Simulation summary

La2ScGaO6 (space group P21/c) / r2SCAN / computed band gap Eg: 4.85 eV
Co2BeSi (space group P2_1, #4) / r2SCAN / calculated density: 6.53 g/cm³ / formation energy with respect to competing phases: 186 meV atom⁻¹ / atomisation energy per atom: 4.79 eV/atom / density of states at the Fermi level: 0.64 per eV per atom
CsPbBiF6 (space group P3m1, #156) / PBE0 / computed band gap Eg: 6.14 eV
VSiO3 (space group R-3, #148), transition: Néel / r2SCAN fit to orders, mean field / mean-field T_N from exchange constants fitted to magnetic orderings: 1980 K
Ba2ReMnH6 (space group Fm-3m, #225) / r2SCAN / formation energy per atom: -0.21 eV/atom
KZn4As3 (space group Cmcm, #63) / r2SCAN / V/N: 22.6 A^3/atom
CsLiS (space group Cmce, #64) / HSE06 / computed band gap Eg: 3.83 eV
Cu2B2S3 (space group C2/m) / PBE / magnetization M: 0.00 μ_B/atom
Ta2Si (space group P6222), no spin / PBE / computed band gap Eg: 0.00 eV; vs experiment: Ta2Si (I4/mcm): band gap 0 eV (metallic, no gap)
NaMnAlAs2 (space group P-4m2, #115) / r2SCAN / V/N: 24.4 A^3/atom
CsBaCl3 (space group Pnma) / PBE / formation energy per atom: -2.36 eV/atom
SrHgO2 (space group R-3m, #166) / the Wannier-Mott model (on r2SCAN's masses and permittivity) / exciton binding energy in the hydrogenic Wannier model: 0.587 eV / Wannier exciton Bohr radius aX: 3.5 Å
Cu2BeSiSe4 (space group Pmn21) / r2SCAN / formation energy per atom: -0.49 eV/atom
AgIrO2 (space group R-3m, #166) / r2SCAN / V/N: 13.3 A^3/atom
Na3VO4 (space group P63mc) / r2SCAN / calculated density: 2.59 g/cm³ / formation energy with respect to competing phases: 14 meV atom⁻¹ / atomisation energy per atom: 4.74 eV/atom; vs experiment: Na3VO4 (cubic): density 2.722 g/cm³
Cs2CaTiF6 (space group Fm-3m) / r2SCAN / formation energy per atom: -3.43 eV/atom
monoclinic InGaO3 (space group C2/m, #12) / r2SCAN / V/N: 12.3 A^3/atom; vs experiment: InGaO3 (P63/mmc): volume 11.42 Å³/atom (diffraction)
NaSi (space group C2/c) / DD-r2SCANH / computed band gap Eg: 2.00 eV
Ag2VO4 (space group P-1, #2) / r2SCAN / computed band gap Eg: 0.31 eV
K2NaCu3P2 (space group R3m, #160) / HSEsol / computed smallest direct gap: 1.81 eV / calculated density: 3.47 g/cm³ / formation energy with respect to competing phases: 14 meV atom⁻¹
NdIrSi (space group P2_13, #198) / PBE / calculated density: 9.43 g/cm³ / formation energy with respect to competing phases: 1 meV atom⁻¹ / density of states at the Fermi level: 0.29 per eV per atom
MnZn2 (space group Fd-3m, #227) / PBE / V/N: 14.4 A^3/atom
CsCoCl4 (space group P2_1/c, #14) / HSE06 / computed band gap Eg: 3.12 eV
Gd6PtAg2 (space group P-62m, #189) / r2SCAN / formation energy per atom: -0.41 eV/atom
Ca2(OH)4·3H2O (space group C2, #5) / r2SCAN+D3 / magnetization M: 0.00 μ_B/atom
LiF·2H2O (space group I-42d, #122) / r2SCAN+rVV10 / computed smallest direct gap: 6.92 eV
BaSr2Hf2O7 (space group I4/mmm) / r2SCANh / computed band gap Eg: 5.03 eV
Mg4Ni2TiO8 (space group I4/mmm, #139) / r2SCAN+U / magnetization M: 0.00 μ_B/atom
RaOs2O6 (space group Amm2, #38) / r2SCAN / formation energy per atom: -1.60 eV/atom
CsS2O6F (space group P1, #1) / HSE06 / magnetization M: 0.00 μ_B/atom
Zr2TiS6 (space group P-31m, #162) / r2SCAN+rVV10 / calculated density: 3.60 g/cm³ / formation energy with respect to competing phases: 18 meV atom⁻¹ / atomisation energy per atom: 5.61 eV/atom
Ra2BaWO6 (space group R-3) / HSE06 / V/N: 17.4 A^3/atom